Computed values

Calculations on Mo3Ni2Si3 (Cmcm, no. 63) with DFT (r2SCAN) yield a total magnetic moment per atom of 0.00 μB/atom. Calculations on CoGaB (C2/m, no. 12) with DFT (r2SCAN) yield a volume per atom of 11.0 Å3/atom. Calculations on ZrO2 (Pnma) with the learned potential PET-MAD, at its own relaxed structure and not DFT's yield a V0 (MLIP-relaxed structure) of 11.84 Å3/atom, a formation energy ΔEf with structures relaxed and evaluated by a machine-learned interatomic potential of -3.735 eV atom⁻¹ and a formation energy with respect to competing phases, with relaxations and energies from the same ML interatomic potential of 21 meV atom⁻¹. In experiments on ZrO2 (P21/c), the volume is 11.73 Å³/atom (298 K, diffraction). In experiments on ZrO2 (phase not stated), the formation enthalpy is -1100.6 kJ/mol (298 K). Calculations on Nb3Cr2In (P-1, no. 2) with DFT (r2SCAN) yield a total magnetic moment per atom of 0.00 μB/atom. Calculations on monoclinic V2O3 (element: V) with PBEsol+U+V (U and V by linear response) yield a largest atomic magnetic moment from PBEsol+U+V of 1.50 Bohr magnetons. With DFT (r2SCAN), we obtain for Ni2B (P6222, no. 180) a volume per atom of 8.5 Å3/atom. In the lab, Ni2B (I4/mcm) shows a volume of 8.82 Å³/atom (diffraction). With DFT (r2SCAN), we obtain for Li3WO4(OH) (Cc, no. 9) a density of 5.29 g/cm³, an energy above the lowest-energy combination of other phases of 29 meV atom⁻¹ and an energy of cohesion of 5.10 eV atom⁻¹. Calculations on InGe3N5 (P21/m, no. 11) with the learned potential PET-MAD, at its own relaxed structure and not DFT's yield a V0 (MLIP-relaxed structure) of 13.94 Å3/atom, a formation energy ΔEf with structures relaxed and evaluated by a machine-learned interatomic potential of -0.020 eV atom⁻¹ and a formation energy with respect to competing phases, with relaxations and energies from the same ML interatomic potential of 123 meV atom⁻¹. Calculations on GeN (Pbca, no. 61) with DFT (r2SCAN) yield an E_f of -0.05 eV atom⁻¹. With r2SCAN+rVV10, we obtain for AlZrMoS5 (I-4m2, no. 119) a density of 3.95 g/cm³, an energy above the lowest-energy combination of other phases of 21 meV atom⁻¹, an energy of cohesion of 5.23 eV atom⁻¹ and a density of states at the Fermi level of 0.19 per eV per atom. With r2SCAN+U, we obtain for InVO3 (R3c, no. 161) a largest atomic magnetic moment of 1.54 Bohr magnetons, a saturation magnetization of 0.41 T and an energy of the lowest non-ferromagnetic order relative to the ferromagnetic state of 3 meV per magnetic atom. With DFT (r2SCAN), we obtain for Ti2SiO6 (P42/mnm) a total magnetic moment per atom of 0.00 μB/atom.